{"formula": "VRuSi", "sg": "F-43m", "xc": "GGA-PBEsol", "K_0 [GPa]": 199}
{"formula": "alpha-W", "case": "+2% biaxial strain in the (111) plane", "xc": "GGA-PBE", "computed energy band gap [eV]": 0.00, "expt.": "unstrained W (Im-3m): band gap 0 eV (a metal, no gap)"}
{"formula": "cubic Rb2S", "case": "+2.25% uniaxial strain along [001], other dimensions held", "xc": "r²SCAN", "computed E_g^dir [eV]": 2.651}
{"formula": "Sc4Ag3Rh", "sg": "#229", "xc": "PET-OMAD-S (machine-learned potential)", "volume [Å^3/atom]": 18.4}
{"formula": "RuCoSi2", "sg": "P4/mmm", "xc": "GGA-PBEsol", "remark": "without LO-TO splitting", "ω_max(Γ) [cm⁻¹]": 467}
{"formula": "Pd3Lu", "sg": "Pm-3m", "xc": "rev-vdW-DF2", "K_0 [GPa]": 152}
{"formula": "CaC2", "sg": "#139", "xc": "SCAN", "volume [Å^3/atom]": 15.8, "expt.": "CaC2 (P-1): volume 16.32 Å³/atom (diffraction)"}
{"formula": "Ti2Ag", "sg": "I4/mmm", "xc": "LDA", "volume [Å^3/atom]": 16.0}
{"formula": "TlH3", "sg": "#221", "xc": "GGA-PBEsol", "computed energy band gap [eV]": 0.00}
{"formula": "Lu3InC", "sg": "#221", "xc": "GGA-PBEsol", "K_0 [GPa]": 94}
{"formula": "MoCu2Al", "sg": "#216", "xc": "GGA-PBEsol", "net magnetization [Bohr magnetons per atom]": 0.26}
{"formula": "LaOCl", "sg": "#129", "case": "at 3 GPa", "xc": "PET-MAD-S 1.6 (machine-learned potential)", "average κ_L at room temperature [W/m-K]": 8.038, "300 K lattice thermal conductivity (LTC) transverse to the c axis [W/m-K]": 10.39, "lattice thermal conductivity in the c direction at room temperature [W/m-K]": 3.341, "κ_l,avg (300 K, no isotope scattering) [W/m-K]": 8.145}
{"formula": "WTaCSi", "sg": "#25", "xc": "GGA-PBEsol", "volume [Å^3/atom]": 13.4}
{"formula": "NiSi2", "sg": "Fm-3m", "case": "at 6 GPa", "xc": "GGA-PBE", "volume [Å^3/atom]": 13.0, "expt.": "NiSi2 (Fm-3m) at ambient pressure: volume 13.17 Å³/atom (diffraction)"}
{"formula": "Zn2STe", "sg": "P3m1", "case": "-1% biaxial strain in the (0001) plane", "xc": "MACE-MPA-0+D3(BJ) (machine-learned potential)", "volume [Å^3/atom]": 23.4}
{"formula": "B1 PbSe", "case": "at 2 GPa", "xc": "B3PW91", "computed energy band gap [eV]": 1.00, "expt.": "PbSe (Fm-3m) at ambient pressure: band gap 0.28 eV (300 K)"}
{"formula": "double perovskite Cs2AgInBr6", "sg": "#225", "case": "on the lattice of Cs2AgBiBr6", "xc": "PET-OMAD-S (machine-learned potential)", "K_0 [GPa]": 19}
{"formula": "BaGaGeH", "sg": "P3m1", "xc": "MS2", "formation enthalpy [eV/atom]": -0.54}
{"formula": "cubic K3Sb", "sg": "#225", "xc": "GGA-PBEsol", "lowest optical-branch frequency at the BZ center (negative for an imaginary mode) [cm⁻¹]": 60.50}
{"formula": "ordered Hf0.5Ti0.25Zr0.25N", "sg": "#119", "xc": "PET-MAD-S 1.6 (machine-learned potential)", "K_0 [GPa]": 226}
{"formula": "TaAgCo2", "sg": "P4/mmm", "xc": "GGA-PBEsol", "c33 [GPa]": 317.1, "c44 [GPa]": 150.2, "ν_VRH": 0.297, "longitudinal sound velocity v_l (polycrystalline) [km/s]": 5.405, "polycrystalline shear wave velocity [km/s]": 2.903, "Debye temperature from elastic wave velocities [K]": 409.4}
{"formula": "Ba2ZnN2", "sg": "#139", "xc": "GGA-PBEsol", "lowest optical-branch frequency at the BZ center (negative for an imaginary mode) [cm⁻¹]": 77.61, "average κ_L at room temperature [W/m-K]": 2.553, "300 K lattice thermal conductivity (LTC) transverse to the c axis [W/m-K]": 2.257, "lattice thermal conductivity in the c direction at room temperature [W/m-K]": 3.144, "κ_l,avg (300 K, no isotope scattering) [W/m-K]": 2.568}
{"formula": "fcc Tc", "xc": "GGA-PBEsol", "c44 [GPa]": 199.5, "ν_VRH": 0.291, "longitudinal sound velocity v_l (polycrystalline) [km/s]": 6.848, "polycrystalline shear wave velocity [km/s]": 3.716, "Debye temperature from elastic wave velocities [K]": 511.9, "expt.": "Tc (A3, P63/mmc): Debye temperature 411 K; Tc (hcp, P63/mmc): Poisson's ratio 0.31, longitudinal speed of sound 6220 m/s, or 6.22 km/s (polycrystal, 298 K), transverse speed of sound 3270 m/s (polycrystal, 298 K)"}
{"formula": "TaMo2B6", "sg": "#166", "xc": "GGA-PBEsol", "density ρ [g cm⁻³]": 9.199, "mean nearest-neighbour (NN) spacing [Å]": 1.944, "a-axis lattice constant [Å]": 5.287, "unit cell dimension c [Å]": 9.793, "average distance d_avg from Ta to the 12 nearest atoms [Å]": 2.411, "average distance d_avg from Mo to the 12 nearest atoms [Å]": 2.400}